Computed values

Calculations on Ge1 N2 Sc1 V2 (P6_3/mmc, no. 194) with r²SCAN yield a cell volume per atom of 11.8 Å3/atom. Calculations on layered perovskite La2Ti2O7 (P2_1, no. 4) with r²SCAN yield a cell volume per atom of 12.7 Å3/atom. Experimentally, it has a volume of 12.65 Å³/atom (diffraction). Calculations on As1 Ni1 Sb1 (P2_13, no. 198) with r²SCAN yield a cell volume per atom of 18.1 Å3/atom. With r²SCAN, we obtain for La2 N1 S1 (Fd-3m, no. 227) a cell volume per atom of 21.9 Å3/atom. With r2SCAN+U, we obtain for Co5 Ni10 O16 (R-3m, no. 166) a cell volume per atom of 9.4 Å3/atom. With r²SCAN, we obtain for Li1 Nd5 S8 (I-4, no. 82) a cell volume per atom of 22.4 Å3/atom. With HSE, we obtain for Sb2SiO5 (Cmc21) a cell volume per atom of 20.3 Å3/atom. Calculations on Fe2 Li2 O3 (C2, no. 5) with r2SCAN+U+rVV10 yield a cell volume per atom of 9.2 Å3/atom.